| compound | space group | expt. | theory | formation enthalpy [eV per atom] |
|---|---|---|---|---|
| Mn₂CoPb₃ | Cmmm, #65 | - | r²SCAN | 0.15 |
| spinel CdSc₂S₄ | - | - | HSE06 | -1.78 |
| SrWN3 | P21/c | - | r²SCAN | -0.79 |
| LaCrSe3 | Pnma | - | r2SCAN+rVV10 | -1.62 |
| O'3-NaNiO₂ | - | - | r2SCANh | -1.48 |
| ordered AlSb₀.₂₅As₀.₇₅ | P4̄3m, #215 | - | r2SCAN+rVV10 | -0.48 |
| Y₃As₂Te | P3̄m1, #164 | - | r²SCAN | -1.79 |
| spinel ZnSc₂S₄ | - | - | HSEsol | -1.84 |
| Ga₂TeSe₂ | I4₁md, #109 | - | rev-vdW-DF2 | -0.47 |
| Ba₃ThSe₇ | Imm2, #44 | - | r2SCAN+rVV10 | -1.92 |
| K2PaF7 | C2/c | - | r²SCAN | -3.77 |
| brookite (TiO₂) | - | formation enthalpy = -941.8 kJ/mol (brookite, 298 K) | r²SCAN | -3.34 |
| RbSO₂F | P2₁/m, #11 | - | rev-vdW-DF2 | -1.89 |
| CaCr₂O₄ | Pnma, #62 | formation enthalpy = -1830 kJ/mol (298 K, thermochemical tables) | r²SCAN | -2.73 |
| Si₂BP | I4̄2d, #122 | - | r2SCAN+rVV10 | -0.21 |
| Ra₅MoN₅ | C2/m, #12 | - | r2SCAN+rVV10 | -0.84 |